First-principles data

formula; space group; case; functional; remark; result; measured
hexagonal NaNbS2; P-6m2; ε_biax = -2% in the (0001) plane; DFT (PBEsol); -; volume 17 Å³/atom; unstrained NaNbS2 (P63/mmc): volume = 17.81 Å³/atom (diffraction)
hexagonal CaTl2As2; P6_3/mmc; -; r2SCAN meta-GGA; -; bulk modulus 43 GPa; -
infinite-layer YNiO2; P4/mmm; -; DFT (PBEsol); -; "elastic constant C12 181.8 GPa; elastic constant C13 62.53 GPa; elastic constant C33 283.4 GPa; elastic constant C44 45.92 GPa; Poisson's ratio (Hill average) 0.307; longitudinal speed of sound in a polycrystal 6.601 km/s"; -
Mn3Pt5; P2/m; +1% biaxial strain in the (001) plane, other dimensions held; r2SCAN meta-GGA; -; calculated band gap 0.0 eV; -
trigonal BaCr2GaO8; P-3; ISPIN = 1; r2SCAN meta-GGA; -; volume 14 Å³/atom; -
triclinic C10H4Cl2N2S; P-1; at p = 1.5 GPa; PBEsol+D3(BJ); -; calculated band gap 1.4 eV; -
tetragonal V3NbFe2; P4/mmm; -; SevenNet-0 (machine-learned potential); doubtful: it relaxed to a cell whose proportions differ from the given one's by over 8%; "elastic constant C44 25.76 GPa; Poisson's ratio (Hill average) 0.433; longitudinal speed of sound in a polycrystal 5.405 km/s; transverse speed of sound in a polycrystal 1.853 km/s; elastic Debye temperature 265.3 K"; -
tetragonal Ag9Cu; P4/m; -; AM05; -; density of states within about 0.2 eV of the Fermi level 0.264 states/eV per atom; -